DFT results

We ran HSE06 on CsAl3Sb2Te2 [I-4m2] and found that its calculated direct band gap is 1.85 eV and its calculated electronic band gap Eg with SOC included is 1.62 eV.
We ran r²SCAN+rVV10 on InTlTe [P3̄m1] and found that its calculated Eg is 0.0 eV.
We ran r²SCAN on Zr₃NaC₂O₂ [R3̄m] and found that its mass per unit volume is 5.74 g/cm³, its energy of cohesion is 6.84 eV atom⁻¹ and its electronic DOS g(EF) is 0.113 per eV per atom.
When a neutral O vacancy in calcite-type AlBO3 [R-3c] (O-rich) is calculated with r²SCAN, the ΔEf is 7.2 eV.
When Ta₂BS₂ [R3̄m] is calculated with PBEsol, the bulk modulus B is 59 GPa.
When Ta (tantalum) [P6/mmm] is calculated with r²SCAN, the average surface energy of the equilibrium crystal shape is 2.52 J m⁻², the Wulff shape flatness is 1, the particle elongation (Gibbs–Wulff construction) is 1.02, the sphericity (Wulff construction) is 0.98 and the energy of formation for a particle 5 nanometres in size is 0.471 eV atom⁻¹. When Ta (bcc, Im-3m) is measured, the mean surface energy is 2.9 J/m² (best value, extrapolated to 0 K).
We ran PBEsol on Bi₂Na [Immm] and found that its net magnetization is 0.0 μB/atom.
When Al₃Na₄Ge₂₀ [Pm3̄n] is calculated with r²SCAN+rVV10, the bulk modulus B is 62 GPa.
We ran r²SCAN on KAsF6 [R-3m] and found that its mean atomic volume is 14 Å3/atom. Measurements on it find a volume of 14.11 Å³/atom (diffraction).
When V₅O₉ [P1̄] is calculated with r²SCANh, the mean atomic volume is 11 Å3/atom. Experiment gives it a volume of 9.99 Å³/atom (diffraction).
When Ga₂Zr₆Sc₃Ge₆Te [P4̄m2] is calculated with r²SCAN+rVV10, the particle elongation (Gibbs–Wulff construction) is 1, the Wulff shape flatness is 5.04, the largest {hkl} Wulff area fraction is 71 %, the average surface energy of the equilibrium crystal shape is 0.62 J m⁻², the energy of formation for a particle 5 nanometres in size is -0.783 eV atom⁻¹ and the sphericity (Wulff construction) is 0.60.
We ran r²SCAN on Ga2HfSe4 [R3m] and found that its mass per unit volume is 5.78 g/cm³, its energy above the convex hull of competing phases is 0 meV atom⁻¹ and its energy of cohesion is 4.23 eV atom⁻¹.